HfZrC2 (space group R-3m), +2% (0001) biaxial strain | r²SCAN | atomic volume 13 Å^3/atom
Ca2LaCP (space group P4mm) | PET-OMAD-S (machine-learned potential) | atomic volume 25 Å^3/atom
AgCu4NiSn2 (space group Pm), +1.6% (010) biaxial strain | PBEsol | atomic volume 15 Å^3/atom
SrO (space group P4/nmm) | rev-vdW-DF2 | atomic volume 17 Å^3/atom [experimental value: SrO (Fm-3m): volume = 17.19 Å³/atom (298 K, diffraction)]
PbHgS2 (space group P-6m2) | r2SCAN+rVV10 | atomic volume 32 Å^3/atom
TaNiSi2 (space group I4/mmm), pressure: 2.5 GPa | PBEsol | atomic volume 13 Å^3/atom
GeSi4 (space group R3m), +1% uniaxial strain along [0001] | Tersoff (force field) | atomic volume 21 Å^3/atom
InVC2 (space group P3m1), -1% axial strain in the [0001] direction | PET-MAD-S 1.6 (machine-learned potential) | atomic volume 14 Å^3/atom